HSE06+BSE predicts that tetragonal Ba2MgS2Br2 in I4/mmm (+1% biaxial strain in the (100) plane) has a lowest direct exciton binding energy of 0.506 eV and a n_BSE(589 nm) of 2.175.
DFT (PBEsol) predicts that hexagonal Hf2Se in P6_3/mmc has a near-Fermi-level density of states (DOS, window half-width ≈ 0.2 eV) of 0.387 states/eV per atom, a ħω_p (directional average) of 2.466 eV, an unscreened plasma energy in the basal plane of 2.796 eV, a c-axis Drude plasma frequency of 1.615 eV, an orientationally averaged ρλ figure of merit of 28.68 10⁻¹⁶ Ω m² and a basal-plane resistivity scaling figure of merit (ρ0λ) of 22.97 10⁻¹⁶ Ω m².
DFT (r2SCAN) gives orthorhombic Sr6Cu2AuBi3 in Immm a mass density of 6.514 g cm⁻³, a mean nearest-neighbour distance of 3.432 Å, a unit-cell parameter a of 5.617 Å, a unit-cell parameter b of 7.947 Å, a unit-cell parameter c of 16.87 Å and a mean distance between the strontium site and the 8 closest atoms of 3.441 Å.
DFT (PBEsol) gives tetragonal CaLa2InO in P4/mmm an average volume per atom of 24.4 A^3/atom.
HISS gives TiTaCu in P4/nmm (at 6 GPa) an average volume per atom of 15.0 A^3/atom.
TPSS gives tetragonal ScAl2N3 in I-4m2 (-1.5% uniaxial strain along [100]) a computed band gap of 2.34 eV.
PET-OMat-S (machine-learned potential) predicts that Ba4ZnCd in Cmmm has an average volume per atom of 45.8 A^3/atom.
DFT (r2SCAN) gives B19 TiAu martensite a unit-cell parameter a of 4.607 Å, a unit-cell parameter b of 2.961 Å, a unit-cell parameter c of 4.941 Å, a mass density of 12.06 g cm⁻³, a mean nearest-neighbour distance of 2.831 Å and a shortest Au–neighbor distance in the first coordination shell of 2.831 Å. In experiments on TiAu (Pmma), a = 4.632, c = 4.886 Å (orthorhombic Pmma, 300 K, x-ray diffraction, on the paper's own axes).